Simulation summary

monoclinic Zn2Si2PAs3 (No. 5) | GW (G₀W₀@r2SCAN) | theoretical band gap: 1.74 eV
trigonal Hf2SnS2Se4 (No. 156), +2% axial strain in the [11-20] direction | MACE-MPA-0+D3(BJ) (machine-learned potential) | volume: 24.0 Å³ per atom
orthorhombic PbO2 (No. 62) | GGA-PBEsol | density of states within about 0.4 eV of the Fermi level: 0.578 states/eV per atom
Si2GeSn (R-3m) | DFT-LDA (remark: without LO-TO splitting) | highest zone-center phonon: 469 cm⁻¹
rhombohedral SnTe (No. 160) | GGA-PBEsol (remark: doubtful: the cell may not be fully relaxed) | mean distance to the nearest neighbour: 3.119 Å | shortest distance from Sn to another atom: 3.119 Å
rhombohedral Ba3Lu4O9 (No. 155), +2% (0001) biaxial strain | r2SCAN meta-GGA | theoretical smallest direct gap: 3.497 eV; vs experimental value: unstrained Ba3Lu4O9 (R3): band gap = 5.64 eV (powder, diffuse reflectance)
orthorhombic CsAuS (No. 63) | GGA-PBEsol (remark: without LO-TO splitting) | highest zone-center phonon: 330 cm⁻¹
orthorhombic HfTaC2 (No. 59) | GGA-PBEsol | lowest optical phonon at the zone centre (negative if imaginary): 116.7 cm⁻¹ | electron-phonon coupling constant λ: 0.548 | electrons' mean free path at 300 K: 6.481 nm